At the GGA-PBEsol level, SrCaMoWO8 in I-4, #82 shows a computed band gap of 3.67 eV.

According to GGA-PBE, a sheet of Ge4H (fluorine replacing the outermost hydrogen) has an EA of 6.94 eV.

According to TPSS, arsenic at the bismuth position in a sheet of LaBiO2I2 (1/4 substitution) (remark: doubtful) has an E_vac − E_VBM of 6.49 eV.

According to PBE+D3(BJ), the (100) surface of SnSi in Pmma (8.4 Å film, hydrogen-capped) has a computed minimum vertical band gap of 1.144 eV.

According to SevenNet-l3i5 (machine-learned potential), GaPN2O in Cm has an E_form of -0.85 eV per atom.

At the rSCAN level, the (001) surface of NaH in Fm-3m (21.5 Å film) shows an E_vac − E_VBM of 4.47 eV.

According to WC, a sheet of CdMnBr2Cl2 (remark: doubtful) has a harmonic mean of the directional hole effective masses of 1.365 m₀.

According to HSE, a neutral Ga-on-S antisite in a sheet of GaS (36-atom cell) has a computed widest DOS gap near the Fermi level EF of 0.991 eV, a computed HOMO-LUMO gap of 0.277 eV and a maximum spin magnetic moment on a single atom of 0.185 μ_B.

According to GGA-PBE, a (110)-oriented surface of B1 indium(III) nitride (9.8 Å slab) has an electronic density of states near the Fermi level (within about 0.2 eV) of 0.157 states/eV per atom.

According to PET-OMat-S+D3(BJ) (machine-learned potential), a neutral antimony-site vacancy (site 1 of 6) in Sb6SeTe8 in P1, #1 (vs. pure elements, 30 atoms/cell) has an E_f of 1.26 eV.

At the PBEsol+U level, a (010)-oriented surface of hafnium titanate in P2_1/m, #11 (7.7 Å slab) (remark: doubtful: it includes the strain energy of another functional's geometry) shows a surface energy of 0.60 J m-2.

At the GGA-PBE level, a neutral cesium-site vacancy in vacancy-ordered double perovskite Cs2PdI6 (supercell size: 36 atoms) shows a maximum spin magnetic moment on a single atom of 0.045 μ_B.

At the GGA-PBE level, the (010) surface of W3Mo2 in Fmmm (9.0 Å film) shows an average nearest-neighbour interatomic distance of 2.682 Å, a film thickness (nucleus to nucleus) of 6.616 Å and a closest atom–atom distance of 2.670 Å.

According to HSE06@PBE, a (100)-oriented surface of SnSi2 in I-4m2, #119 (4.1 Å film with H-terminated surfaces) has a computed minimum vertical band gap of 2.046 eV.

In experiments on Ge2Sb2Te5 (metastable rock salt, Fm-3m), the work function is 5.1 eV (film, (111) face, laser photoemission). At the GGA-PBEsol level, a (010)-oriented surface of GST-225 in Cm, #8 (9.0 Å slab) (remark: doubtful) shows a WF of 4.63 eV.

According to GGA-PBE, the (010) surface of Si3GeSn2 in Cm (6.2 Å film, hydrogen-capped) has an excess energy per unit surface area vs. the bulk and free H2 molecules of 0.185 J m-2.

According to GGA-PBE, TaNbN2 in P-6, #174 has an E_form of -1.17 eV per atom.

At the GGA-PBE level, Sr2MnSnO6 in P-3m1, #164 shows an E_form of -2.08 eV per atom.

At the GGA-PBE level, a neutral O vacancy (site 2 of 2) in Li2TaNbO6 in R3 (40-atom cell, from the pure elements) shows an E_f of 6.11 eV.

According to GGA-PBEsol, AgPt in P4/mmm, #123 has a direction-averaged Drude plasma frequency of 6.890 eV, an in-plane Drude plasma frequency of 7.604 eV, a Drude ħω_p (c-axis component) of 5.175 eV, a (ρλ)_avg over directions of 8.232 10⁻¹⁶ Ω m², a ρ0λ within the basal plane of 6.721 10⁻¹⁶ Ω m² and a ρλ along the c-axis of 14.96 10⁻¹⁶ Ω m².

At the DFT-LDA level, Zr2VRe3 in P6_3/mmc, #194 (remark: doubtful: it includes the strain energy of another functional's geometry) shows an E_form of -0.32 eV per atom.

At the DFT-LDA level, Li4RhH4 in I4/m, #87 shows an E_form of -0.59 eV per atom.

According to DFT-LDA, a sheet of In4TeSeS2 in Cm, #8 (2 layers thick) (remark: doubtful) has an E_vac − E_VBM of 6.04 eV.

At the r²SCAN level, a neutral phosphorus-site vacancy in SrCuP in P6_3/mmc, #194 (vs. pure elements, 24 atoms/cell) shows an E_f of 4.07 eV.

At the WC level, a (100)-oriented surface of TiFeSb4 in I422, #97 (6.6 Å slab) shows a WF of 4.83 eV.

According to WC, a sheet of BiTaSe4 has a WF of 5.54 eV.

According to r²SCAN, Li4Al3GaO8 in P1 has an average electron effective mass of 0.48 m₀.

In the lab, Ge (diamond cubic, Fd-3m) shows a vacancy formation energy of 2 eV (approximate, charged vacancies, quenching). According to DFT-LDA, a neutral vacancy in hexagonal-diamond germanium in P6_3/mmc, #194 (vs. pure elements, 48 atoms/cell) (remark: doubtful: it includes the strain energy of another functional's geometry) has an E_f of 2.83 eV.

At the GGA-PBEsol level, Al4GeO8 in C2/m, #12 shows an average volume per atom of 10.0 Å^3/atom.

According to HSE06@PBE, a (11-20)-oriented surface of CaHfO2F2 in R3m, #160 (3.7 Å slab) has a computed minimum vertical band gap of 5.752 eV.

According to GGA-PBE, a (110) film of cadmium(II) oxide (~14 Å thick) has an EA of 5.34 eV.

According to GGA-PBE, CdAlCrS4 in Imma, #74 (remark: doubtful) has a harmonic mean of the directional hole effective masses of 0.929 m₀.